Computed values

CaMnO₆YZr(310) (Cc, monoclinic) | r2SCAN | surface energy 1.19 J/m2
AlCaN₇Si₄ (P6₃mc, hexagonal) | r2SCAN | bulk modulus 211 GPa
FeHfSi₃ (P6₃/mmc, hexagonal) | r2SCAN | energy of formation -0.17 eV/atom
Sr3NiPd8 (P-6m2) | PBEsol (remark: the magnetic order is undecided) | net moment 0.05 μB/atom
Au₅Bi₄Cs₅Hg (P2/c, monoclinic) | HSE06 | calculated band gap 1.70 eV
Mg2AsN3 (Cmc21) | HSE06 | calculated band gap 4.15 eV
Cu₂Pd₇Rb₆S₁₂ (P2/m, monoclinic) | r²SCAN+rVV10 | energy of formation -0.80 eV/atom
CuSnTi₂ (I4/mmm, tetragonal) | r2SCAN | energy of formation -0.26 eV/atom
BNb₅Ru₄ (P2₁/m, monoclinic) | r2SCAN | volume 14.9 Å³/atom
Cu₂MnO₈Sn₃ (R3̄m, rhombohedral) | r²SCAN+U (remark: the magnetic order is undecided) | net moment 0.00 μB/atom
Mo₂O₅Si (R32, rhombohedral) | r2SCAN | volume 11.8 Å³/atom
InAlSnO4 (Pnma) | r²SCAN+rVV10 | energy of formation -2.14 eV/atom
Al₂HfMn₄Mo (P4/mmm, tetragonal), double counting: fixed, bands: pbesol, kelvin: 600 | PBEsol+DMFT at 600 K with a fixed double counting | magnetic ions' share of the states at the poorer edge of the gap by DMFT, taken as 0 if there is no gap or a wide band sets it 0.00 %
CrIn₂Ti₅ (I4/mcm, tetragonal) | r2SCAN | bulk modulus 98 GPa
IrO₅Sr₃ (P1̄, triclinic) | r2SCAN | energy of formation -2.36 eV/atom
FeP3N6 (P42/nmc) | r²SCAN+rVV10 | volume 10.6 Å³/atom
CoSi₂Y(001) (Cmcm, orthorhombic), non-spin-polarized | r2SCAN | surface energy 1.57 J/m2
O₇Ru₂Sr₂(110) (Fd3̄m, cubic) | r2SCAN | surface energy 1.05 J/m2
NaO₆TaU (Pnma, orthorhombic) | r²SCANh | net moment 0.00 μB/atom
RhO (R-3m) | r2SCAN | energy of formation -0.64 eV/atom; vs measured: RhO (phase not stated): formation enthalpy -21.7 kcal/mol, or -0.471 eV/atom (298 K)
FeMn₂S₃ (P6₃/mcm, hexagonal) | r2SCAN | volume 16.3 Å³/atom
Cd3P2 (R-3) | r2SCAN | energy of formation -0.08 eV/atom; vs measured: Cd3P2 (P42/nmc): formation enthalpy -113 kJ/mol (298 K)
Cu₃O₁₂Re₄ (Im3̄, cubic) | r²SCAN+U | volume 10.8 Å³/atom
Au₂Mn₂Te (I4̄m2, tetragonal) | r²SCAN+rVV10 (remark: the magnetic order is undecided) | net moment 0.00 μB/atom
NaCaSb (P4/nmm) | diffusion Monte Carlo on cohesion (with LDA's fixed nodes, against r²SCAN) | correction by diffusion Monte Carlo to the cohesive energy -0.15 eV per atom
BiFe₄O₉Sb (Pmc2₁, orthorhombic) | r²SCAN+U | lead of parallel spins over the best other order -188 meV per magnetic atom
orthorhombic PdS2 (Pbca) | HSE06 | calculated band gap 0.81 eV; vs measured: band gap 0.8 eV (powder, upper end of quoted experimental range 0.7-0.8 eV)
Al₂O₆RuV (R3, rhombohedral) | r²SCAN+U | energy of formation -2.58 eV/atom
Ag₂CuO₄Sb (C2/m, monoclinic) | r²SCAN+rVV10 | volume 13.0 Å³/atom
Fe3CoB3 (Pnma) | r2SCAN | density 7.17 g/cm³ | energy above competing phases 52 meV/atom | cohesive energy 5.54 eV/atom | states at Fermi level 0.36 per eV per atom
HfP₂Se₇ (P1, triclinic) | r²SCAN+rVV10 | energy of formation -0.47 eV/atom
As₃CrFe₃ (C2/m, monoclinic) | r²SCAN+rVV10 | density 7.06 g/cm³ | cohesive energy 4.07 eV/atom | states at Fermi level 0.422 per eV per atom